Q: What does DFT-HSE06 give for BaLa2O6Sn (R-3)?
A: The enthalpy of formation is -2.83 eV atom⁻¹.

Q: What does evGW0@r2SCAN give for YScO3 (Pnma) (-3% uniaxial strain along [001])?
A: The computed E_g^dir is 7.283 eV and the median optical excitation energy is 11.32 eV.

Q: What does LAK give for Heusler AlCo2Nb?
A: The enthalpy of formation is -0.42 eV atom⁻¹.

Task: estimate the DFT-PBEsol result for MgPdRh6 (C2/m).
Answer: DOS within ~0.2 eV of E_F 1.190 states/eV per atom

Q: What does DFT-PBEsol give for IrNb7 (R-3m)?
A: The C33 is 299.6 GPa, the C44 is 81.95 GPa, the polycrystalline Poisson's ratio ν (Hill average) is 0.337, the polycrystalline longitudinal sound velocity is 5.462 km/s, the polycrystalline transverse sound velocity is 2.711 km/s and the elastic-constant Debye temperature T_D is 352.6 K.

Task: estimate the DFT-PBEsol result for Ca3SiO (Pnma) (-1.5% uniaxial strain along [100]).
Answer: cell volume per atom 20.1 A^3/atom
Measurements on unstrained Ca3SiO (Pnma) find a volume of 20.98 Å³/atom (diffraction).

Task: estimate the PET-OMat-S (machine-learned potential) result for Cl12MoRb2W (R-3m) (+4.5% biaxial strain in the (0001) plane).
Answer: cell volume per atom 33.0 A^3/atom

Q: What does DFT-r2SCAN give for CoIrMnPb (F-43m)?
A: The bulk elastic modulus is 158 GPa.